Simulation summary

At the DFT (r2SCAN) level, pyrophanite (MnTiO3) shows a spin moment of Mn of 4.05 μB. In the lab, it shows an ordered moment of 4.6 μB (for Mn, neutron diffraction).

According to DFT (r2SCAN), Mn2O3 (Pbca) has a cohesive energy of 5.07 eV per atom. As measured, Mn2O3 (Pbca) has a cohesive energy of 4.686 eV per atom (rhombic, 0 K).

According to r²SCAN+rVV10, rock salt NiO has a TO phonon at Γ of 396 cm⁻¹. Experiment gives it a zone-centre TO phonon of 401 cm⁻¹ (298 K, infrared absorption).

According to B3LYP, Ba4Ru3O10 (No. 64) has a spin moment of Ru of 1.22 μB. In the lab, it shows an ordered moment of 1 μB (for Ru, roughly, the largest, on the Ru at the trimers' ends).

According to DFT (PBE), sanbornite (BaSi2O5) has a formation energy of -2.92 eV/atom. In experiments on it, the formation enthalpy is -2553.1 kJ/mol (298 K).

At the DFT-LDA level, rhombohedral B4C shows a longitudinal speed of sound of 13.7 km/s, a transverse speed of sound of 8.32 km/s and a Debye temperature of 1413 K. Experiment gives it a longitudinal speed of sound of 14040 m/s (ceramic, ultrasonic), a transverse speed of sound of 8.87 km/s (ceramic, ultrasonic) and a Debye temperature of 1300 K (rhombohedral).

At the G0W0 and the Bethe-Salpeter equation, for the lowest exciton, which may be dark or indirect level, double perovskite Sr2CaWO6 (No. 14) (geometry optimized with r2SCAN) shows a calculated optical gap of 3.99 eV. When it is measured, the band gap is 3.51 eV (double perovskite, powder, optical gap quoted from earlier work).

According to HSEsol, lillianite Pb3Bi2S6 has a calculated band gap of 1.04 eV.

According to HSE06+D3, CsBi4Te6 (C2/m) has a lattice constant a of 50.925 Å, a lattice constant b of 4.314 Å, a lattice constant c of 14.219 Å and a cell angle β of 101.41 degrees. In experiments on it, a = 51.92, b = 4.402, c = 14.512 Å (single crystal, 293 K, single-crystal X-ray diffraction, on the paper's own axes).

According to revTPSS, karrooite (MgTi2O5) has a bulk modulus of 168 GPa. In the lab, MgTi2O5 (Cmcm) shows a bulk modulus of 158 GPa (karrooite (pseudobrookite type), disordered cations, K' fixed at 4, high-pressure X-ray diffraction).

At the DFT (r2SCAN) level, NaAsS2 (P21/c) shows a cohesive energy of 3.18 eV per atom.

According to revPBE+D3, Y2Fe14B (No. 136) has a formation energy of -0.10 eV/atom.

At the SCAN level, HgCl2 (No. 62) shows a lattice constant a of 12.772 Å, a lattice constant b of 6.032 Å and a lattice constant c of 4.341 Å. As measured, it has a = 12.735, b = 5.963, c = 4.325 Å (diffraction, on the paper's own axes).

According to r²SCAN with spin-orbit coupling, Na3WO4Cl (No. 129) (geometry optimized with r2SCAN) has a calculated band gap of 5.28 eV.

At the DFT (PBE) level, RuO2 (Pa-3) shows an isotropic shear modulus of 150 GPa, an isotropic Young's modulus of 381 GPa, an isotropic Poisson's ratio of 0.274, an elastic constant C11 of 462 GPa, an elastic constant C12 of 190 GPa and an elastic constant C13 of 190 GPa.

According to DFT (r2SCAN), Sc5Pb3 (P63/mcm) has a magnetic moment of 0.06 μB/atom.

At the RPBE level, rock salt PdH shows an elastic constant C33 of 179 GPa, an elastic constant C44 of 58.4 GPa and an elastic constant C66 of 58.4 GPa.

At the vdW-DF3-opt2 level, K (No. 229) shows an isotropic shear modulus of 1.31 GPa, an isotropic Young's modulus of 3.55 GPa, an isotropic Poisson's ratio of 0.350, an elastic constant C11 of 4.4 GPa, an elastic constant C12 of 3.7 GPa and an elastic constant C13 of 3.7 GPa. Experimentally, it has a shear modulus of 1.3 GPa (bcc), a Young's modulus of 3.54 GPa (bcc, 90 K), a Poisson's ratio of 0.35 (bcc, 298 K, annealed), a C11 of 3.715 GPa (single crystal) and a C12 of 3.18 GPa (single crystal, 298 K).

According to DFT (r2SCAN), NaOsO3 (Pnma) has an isotropic shear modulus of 99.1 GPa, an isotropic Young's modulus of 248 GPa, an isotropic Poisson's ratio of 0.253, an elastic constant C11 of 299 GPa, an elastic constant C12 of 75.1 GPa and an elastic constant C13 of 150 GPa.

According to r²SCAN+D4, Ba2BiFeS5 (No. 62) has a spin moment of Fe of 3.47 μB. In experiments on it, the ordered moment is 3.78 μB (orthorhombic Pnma, for Fe, neutron powder diffraction).

At the PBE+D3 level, hexagonal Mn3Ge (P63/mmc) shows a spin moment of Mn of 1.78 μB. Measurements on it find an ordered moment of 2 μB (hexagonal, for Mn, neutron diffraction).

According to DFT-LDA, beta-GaS has a longitudinal speed of sound of 4.03 km/s, a transverse speed of sound of 2.35 km/s and a Debye temperature of 256 K. As measured, GaS (P63/mmc) has a Debye temperature of 215 K (hexagonal).

According to LAK, CaCu5-type LaNi5 (No. 191) has a lattice constant a of 5.081 Å and a lattice constant c of 4.017 Å. In the lab, LaNi5 (P6/mmm) shows a = 5.01 Å (after hydrogenation-dehydrogenation cycling).

At the revPBE+D3 level, HoIr2 (No. 227) shows a lattice constant a of 7.465 Å. Measurements on it find a = 7.49 Å (diffraction).